First-principles data

HSE06 run on orthorhombic strontium hafnium oxide in No. 62 finished: calculated Eg^dir = 5.86 eV; vs measured: SrHfO3 (Pnma): band gap = 6.1 eV (film, spectroscopic ellipsometry)
r²SCAN+rVV10 run on silver iron chloride Ag3FeCl6 in No. 163 finished: calculated Eg^dir = 0.87 eV
HSE06 run on Rh3TeBr7 in No. 156 finished: calculated Eg^dir = 2.20 eV
HSE06 run on RbY2SbS5 in No. 36 finished: calculated Eg^dir = 2.36 eV
HSE06 run on argutite (germanium(IV) oxide) finished: calculated Eg^dir = 3.82 eV, ρ_calc = 6.25 g/cm³, energy above the convex hull of competing phases = -457 meV atom⁻¹; vs measured: optical gap = 5.35 eV (rutile, direct-allowed transition), density = 6.28 g/cm³ (rutile, 298 K)
HSE06 run on Ti2CO2 in No. 164 finished: calculated Eg^dir = 1.40 eV
HSE06 run on lanthanum yttriate in No. 8 finished: calculated Eg^dir = 5.29 eV
HSE06 run on lanthanum bismuth fluoride LaBiF8 in No. 66 finished: calculated Eg^dir = 4.20 eV
HSE06 run on strontium hafnium tantalum oxide Sr2Hf2Ta2O11 in No. 14 finished: calculated Eg^dir = 5.42 eV, calculated Eg (with SOC) = 5.22 eV, energy above the convex hull of competing phases = 25 meV atom⁻¹
r²SCAN+U run on CoFeO2(OH)2 in No. 6 finished: calculated Eg^dir = 2.12 eV
r²SCAN+rVV10 run on TlInS2-II in R-3m finished: calculated Eg^dir = 1.61 eV; vs measured: TlInS2 (monoclinic layered, C2/c): smallest direct gap = 2.28 eV (300 K, optical measurements)
HSE06 run on Li2BeO2 in I-42d finished: calculated Eg^dir = 7.48 eV
HSEsol run on Na2CdGeSe4 in I-4 finished: calculated Eg^dir = 2.52 eV, ρ_calc = 4.06 g/cm³, energy above the convex hull of competing phases = 21 meV atom⁻¹
HSE06 run on intermetallic Cs2MgSn in No. 63 finished: calculated Eg^dir = 0.69 eV
r2SCAN run on lithium manganese tin phosphide Li3Mn2SnP in No. 99 finished: calculated Eg^dir = 0.78 eV
HSE06 run on ZnCoO2 in P3m1 finished: calculated Eg^dir = 2.26 eV
HSE06 run on copper gallium iodide CuGa2I7 in No. 1 finished: calculated Eg^dir = 2.96 eV
PBE run on Cs3LiBS4 in P-1 finished: calculated Eg^dir = 2.29 eV
HSE06 run on cesium gold antimonide Cs3Au3Sb2 in No. 166 finished: calculated Eg^dir = 1.81 eV
HSE06 run on LaMgPTe in No. 186 finished: calculated Eg^dir = 1.95 eV
HSEsol run on thallium gallium fluoride TlGaF4 in No. 127 finished: calculated Eg^dir = 5.41 eV, calculated Eg (with SOC) = 5.14 eV, ρ_calc = 6.65 g/cm³, energy above the convex hull of competing phases = 9 meV atom⁻¹
r2SCAN run on SrCaSiO4 in P21/c finished: calculated Eg^dir = 5.42 eV
HSE06 run on stannite-type CuMn2InSe4 in No. 121 finished: calculated Eg^dir = 1.90 eV
PBE run on K2PtSe2 in Immm finished: calculated Eg^dir = 1.47 eV